- ZrTeSe4 in #12, -3% (100) biaxial strain: r2SCAN+D3(BJ) harmonic mean of the directional hole effective masses 0.190 m0, strain energy per atom 19.60 meV atom⁻¹, direction-averaged in-plane stress σip (positive for tension) -4.040 GPa
- AgTi4 in #166: PBEsol lowest Γ-point phonon frequency excluding acoustic modes (imaginary reported as negative) 60.95 cm^-1
- SnSTe in #156: LAK (remark: doubtful: it includes the strain energy of another functional's geometry) E_form -0.15 eV atom⁻¹
- PdSi in C2/m: PET-OMAD-S (machine-learned potential) bulk modulus B 154 GPa
- GdKSe2 in #166: MACE-MPA-0 (machine-learned potential) V/N 30.4 Å^3/atom
- CoNiAl2 in #123: PBEsol lowest Γ-point phonon frequency excluding acoustic modes (imaginary reported as negative) 187.3 cm^-1
- Si5Ge4Sn in #44: PET-OMat-S (machine-learned potential) Debye characteristic temperature from elastic data 394.6 K
- Sc2InSbO6 in #146, keeping the Sc2BiSbO6 lattice: r²SCAN bulk modulus B 39 GPa
- Al6C3N2 in #166, 3 GPa: MACE-MPA-0 (machine-learned potential) V/N 11.4 Å^3/atom [measured: Al6C3N2 (R-3m) at ambient pressure: volume = 11.08 Å³/atom (diffraction)]
- c-Zr3N4 in #220: PBEsol V/N 10.8 Å^3/atom [measured: volume = 10.94 Å³/atom (diffraction)]
- LiMgAl4 in #216: MACE-MPA-0 (machine-learned potential) bulk modulus B 51 GPa
- Ni3P in #182: MACE-MPA-0 (machine-learned potential) V/N 12.4 Å^3/atom [measured: Ni3P (I-4): volume = 10.98 Å³/atom (diffraction)]
- NaLuTe2 in #194: PBEsol CBM effective mass 0.42 m0
- WRhPd6 in #123: SevenNet-l3i5 (machine-learned potential) elastic modulus C44 82.49 GPa, ω_max(Γ) of the simulation cell 207.7 cm^-1, isotropic Poisson ratio (VRH) 0.367, longitudinal sound velocity vl (polycrystalline) 4.677 km/s, shear sound speed (polycrystalline) 2.142 km/s, Debye characteristic temperature from elastic data 288.9 K
- Mg3YTe4 in #65: PBEsol V/N 26.8 Å^3/atom
- In2Al2As3Sb in #160: r²SCAN E_form -0.38 eV atom⁻¹
- Ba3Cu2P4 in #12: HISS (remark: doubtful) DOS near EF (about ±0.2 eV) 0.305 states/eV per atom
- C3S2 in Cmce: HSE06+D3(BJ) theoretical bandgap 2.50 eV
- CdCu6In in #187: r²SCAN mass per unit volume 9.202 g/cm3, mean NN distance 2.590 angstrom, a-axis length 5.411 angstrom, c 4.330 angstrom, mean Cd-site bond distance (CN = 12) 2.715 angstrom
- Ti5Mo4 in P-3m1, -2.4% biaxial strain in the (10-10) plane: PBEsol DOS near EF (about ±0.2 eV) 1.174 states/eV per atom, strain energy per atom 11.71 meV atom⁻¹, direction-averaged in-plane stress σip (positive for tension) -5.594 GPa
- SrPdCu4 in #187, +0.75% (0001) biaxial strain: r²SCAN strain energy per atom 0.675 meV atom⁻¹, direction-averaged in-plane stress σip (positive for tension) 1.038 GPa
- Ba4ZrTaRu2O12 in #166, +0.5% (0001) biaxial strain: MACE-MPA-0 (machine-learned potential) strain energy per atom 0.459 meV atom⁻¹, direction-averaged in-plane stress σip (positive for tension) 0.990 GPa
- CsCoCl3 in P63/mmc, +1.5% biaxial strain in the (0001) plane: LDA DOS near EF (about ±0.2 eV) 0.937 states/eV per atom, degree of spin polarisation around EF -99.88 %, largest single-site spin moment (m_max) 2.392 μ_B [measured: CsCoCl3 (P63/mmc): ordered moment = 3.11 μB (for Co, extrapolated to 0 K, by neutron diffraction, on a single crystal)]
- GaSe2 in #1, under uniaxial strain of +2.4% in the [100] direction: r²SCAN V/N 26.4 Å^3/atom